First-principles data

Co4PSn (P-6m2) | DFT (PBE) | net moment 0.24 μB/atom
Ag3Fe3Ga2 (Pmmm), +3.38% shear deformation between [010] and [001] | r2SCAN meta-GGA | net moment 1.03 μB/atom
Ag2AlCo (P3m1) | revTPSS (remark: doubtful) | net moment 0.30 μB/atom
Co3CuGa (P213) | DFT (PBE) | net moment 0.80 μB/atom
CrIr3 (Pm-3m) | MS2 | net moment 0.33 μB/atom
FeMn5Si2 (Amm2) | r2SCAN+rVV10 | net moment 2.20 μB/atom
FeLiO4W (P4_322) | PBE+U | net moment 0.43 μB/atom
O24VZr11 (Pmm2), +3% (001) biaxial strain | HSEsol | net moment 0.03 μB/atom
antiperovskite Fe3NNi, under 6 GPa pressure | SCAN | net moment 1.69 μB/atom; vs expt.: Fe3NNi (Pm-3m) at ambient pressure: saturation moment per atom 1.43 μB (powder)
Al2IrMn (P4/mmm), fixed MnNiAl2 cell | DFT (PBEsol) | net moment 0.37 μB/atom
Br4CdCo, 2D slab, in-plane ε_xx = ε_yy = +2% | DFT (PBE) | net moment 0.50 μB/atom
Mg3MnO6Zn2 (P3m1) | HSE03 (remark: not the ground state) | net moment 0.42 μB/atom
FeKSe2 (C2/c), +2% (001) biaxial strain | PBEsol+U | net moment 0.00 μB/atom
Ba2MnHgS4 (P4/mmm) | revPBE | net moment 0.53 μB/atom
Ag2GaVTe4 (I-4) | BLYP | net moment 0.25 μB/atom
Cl3Co2N3Sc2 (P-6m2) | HSEsol (remark: not the ground state) | net moment 0.51 μB/atom
Co4NbTi (F-43m), +0.75% (001) biaxial strain | DFT-LDA | net moment 0.00 μB/atom
F10MgV2Zn (C2) | PBE0 | net moment 0.29 μB/atom
honeycomb sodium iridate, ε_biax = -4.5% in the (001) plane, all other strains zero | DFT (PBE) | net moment 0.17 μB/atom
Mg2Gd3Ni6 (Im-3m) | PBE+U | net moment 2.00 μB/atom
FeMnNi6 (P4/mmm) | DFT (PBE) | net moment 1.24 μB/atom
FeSbTi (F-43m) | DFT (PBE) | net moment 0.29 μB/atom
Cr2AlF9 (Cmcm) | PBE+U | net moment 0.00 μB/atom
O6Pb2RuZr (P4mm) | HSE06 hybrid DFT | net moment 0.20 μB/atom